DFT results

[PBE+D3(BJ)] Sn₃Se₅S [R3], two-dimensional (2D) nanosheet, 1 monolayer: ΔEf = -0.31 eV/atom
[DFT-PBEsol] MoWTa [Fmm2], (100) face, t_film = 7.9 Å: E_vac − EF = 4.17 eV
[DFT-PBE] Au (gold) [I4/mmm], (001) face, t_film = 5.7 Å: calculated energy band gap = 0.00 eV [expt.: bulk Au (phase not stated): band gap = 0 eV (a metal, no gap)]
[MS2] Te2Se [C2], Bi substituting for Se, 1 in 8 (remark: doubtful: it includes the strain energy of another functional's geometry): energy of substitution = 0.19 eV
[DFT (LDA)] chalcopyrite AlGaP₂, neutral P on the Ga site (P_Ga), 32 atoms/cell (remark: doubtful): net μ_spin per cell = 0.000 μ_B
[DFT-PBEsol] Pb₄TeS₃ [Pm-3m] (remark: doubtful: the cell and its end members may not have kept one structure): ΔH_mix relative to PbTe (Fm-3m) and PbS (Fm-3m) = 72.56 meV/atom
[DFT-PBE] ZrHf₃Sr₄O₁₂ [P4/m]: ΔEf = -3.53 eV/atom
[DFT-r2SCAN] Al₄Ti [R-3m], (11-20) face, t_film = 4.4 Å: specific surface energy = 1.27 J m⁻²
[DFT-PBE] Pb2ScTaO6 [Amm2]: a-axis lattice constant = 8.183 Å, lattice parameter b = 5.849 Å, unit cell dimension c = 5.950 Å
[DFT-PBEsol] MnYSi [P4/nmm], (100) face, t_film = 7.8 Å: specific surface energy = 1.78 J m⁻²
[DFT-PBE] MoW₂Ge₂Si₄ [Imm2], neutral W-site vacancy (V_W), 27 atoms/cell: density of electronic states g(E) within roughly 0.4 eV on either side of the Fermi level = 0.182 states/eV per atom
[DFT (LDA)] Bi₂Sb₂Se₃Te₃, neutral Te on the Se site (Te_Se) (next to 1 Bi and 2 Sb) in a sheet, vs. pure elements, 20 atoms/cell (remark: doubtful: it includes the strain energy of another functional's geometry): defect formation enthalpy ΔHf = 0.14 eV
[PBEsol+D3(BJ)] α-silver(II) fluoride [Pbca]: density of electronic states g(E) within roughly 0.4 eV on either side of the Fermi level = 0.535 states/eV per atom
[DFT-PBEsol] NbTaLi₂O₆ [R3]: hole effective mass (harmonic mean over directions) = 1.775 m_e, highest Γ-point phonon frequency of the simulation cell = 776.1 cm⁻¹, ΔH_mix relative to LiNbO₃ (R-3) and LiTaO₃ (R-3) = 0.969 meV/atom
[DFT-PBE] Si4Ge3C [P-43m], P substituting for Si, 1 in 16: energy of substitution = 0.13 eV
[DFT-PBEsol] Ta₃GeSi₅ [C2], (001) face, t_film = 19.8 Å: specific surface energy = 2.62 J m⁻²
[DFT-PBEsol] GaNi₂As [Pmc2₁], (010) face, t_film = 17.4 Å: E_vac − EF = 4.36 eV
[DFT (LDA)] LaB₆ (lanthanum hexaboride) [Pm-3m], neutral La-site vacancy (V_La), supercell of 28 atoms, under boron-rich conditions (remark: doubtful: it includes the strain energy of another functional's geometry): defect formation enthalpy ΔHf = 0.89 eV
[EAM (force field)] AuPt [P-6m2], (11-20) face, t_film = 12.5 Å: specific surface energy = 0.80 J m⁻²
[DFT-PBE] Mg₂YbSb₂ [P-3m1], (0001) face, t_film = 14.8 Å (remark: doubtful: it includes the strain energy of another functional's geometry): specific surface energy = 0.53 J m⁻²
[PET-MAD-S 1.6 (machine-learned potential)] Ge₇Si [R3], neutral Si-site vacancy (V_Si), supercell of 32 atoms, under germanium-rich conditions: defect formation enthalpy ΔHf = 2.63 eV
[WC] MoWGeSi₃ [Amm2], (010) face, t_film = 9.1 Å: density of electronic states g(E) within roughly 0.2 eV on either side of the Fermi level = 0.467 states/eV per atom
[DFT (LDA)] GaInN₂, thin (11-20)-oriented layer, around 8 Å in thickness, indices relative to the ordered structure's axes, outermost In exchanged for Al: electron affinity χ = 4.67 eV
[r2SCAN+rVV10] Ti₂CSi [Pmn2₁], (100) face, t_film = 8.9 Å: E_vac − EF = 3.93 eV
[DFT-PBE] ScTlS2 [P63/mmc]: a-axis lattice constant = 3.799 Å, unit cell dimension c = 14.99 Å [expt.: a = 3.761, c = 14.942 Å (powder)]
[DFT-PBEsol] BaSr2Hf3O9 [P4/mmm], neutral Ba-on-Sr antisite, 30-atom cell, from the pure elements: defect formation enthalpy ΔHf = -0.05 eV
[PBE+D3(BJ)] ZnCdSe₂ [R3m], (11-20) face, t_film = 8.1 Å: calculated energy band gap = 1.69 eV [expt.: bulk ZnCdSe2 (alloy, F-43m): band gap = 2.1 eV (experimental value quoted from Adachi's 2009 compilation)]
[PET-OMat-S (machine-learned potential)] LuLa₂Cs₃S₆ [C2/m]: volume = 31.4 A^3/atom
[DFT-PBE] Cd₅S₃Se₂ [Cm], (010) face, t_film = 6.4 Å: valence band maximum below the vacuum level = 5.80 eV
[DFT-PBE] ZnCdTe₂ [R3m], (11-20) face, t_film = 6.8 Å: electron affinity χ = 3.72 eV
[DFT-PBEsol] AgAu₂Zr₅Hf [Fmm2], (100) face, t_film = 6.9 Å: E_vac − EF = 3.87 eV
[MACE-MPA-0 (machine-learned potential)] Fe2CoAu [Pmmm] (remark: doubtful: it relaxed to a cell whose proportions differ from the given one's by over 8%): minimum optical phonon frequency ω_min at the Γ point (imaginary modes negative) = 103.6 cm⁻¹